DFT results

When Fe substituting for Ga (site 2 of 3) in InGaN2 [P3m1] (1 in 9) is calculated with DFT (PBE), the total spin moment m_s of the cell is 4.941 Bohr magnetons and the highest spin magnetic moment among all atomic sites is 3.719 Bohr magnetons.
We ran PBE+SOC on the (1 0 0) surface plane of white tin (Sn) (film 17.3 angstroms in thickness) and found that its average DOS within approximately ±0.2 eV of the Fermi level is 0.465 states/eV per atom.
We ran DFT (PBEsol) on a nanosheet of ordered Bi3SbSe3.5S2.5 (remark: doubtful) and found that its E_vac − E_CBM is 5.2 eV.
When Bi2FeLaO6 [R3] is calculated with r2SCAN meta-GGA (remark: doubtful), the electron band mass is 4.34 mₑ.
We ran DFT (PBE) on the (11-20) surface plane of Ge2HfSn [R3m] (film 4.3 angstroms in thickness) (remark: doubtful: the cells may differ in a second way, such as a distortion that only some of them made, so their differences needn't come from the stated change) and found that its mean nearest-neighbour distance is 2.744 Å, its extent of the slab's atomic coordinates along the surface normal is 2.617 Å and its minimum distance between any two atoms is 2.677 Å.
Measurements on Nb3Al (Pm-3n) find a formation enthalpy of -77 kJ/mol (powder, 298 K, Knudsen effusion vapour pressure). When A15 Nb3Al [Pm-3n] is calculated with DFT-LDA, the ΔH_f is -0.2 eV atom⁻¹.
In experiments on Au (fcc, Fm-3m), the work function is 5.47 eV (single crystal, (001) face). When the (0 0 1) surface plane of Au [Im-3m] (film 11.6 angstroms in thickness) is calculated with DFT (PBE), the E_vac − E_F is 4.9 eV.
We ran MACE-MPA-0 (machine-learned potential) on the (1 1 0) surface plane of antifluorite Rb2Se [Fm-3m] (film 17.2 angstroms in thickness) and found that its E_surf is 0.2 J/m2.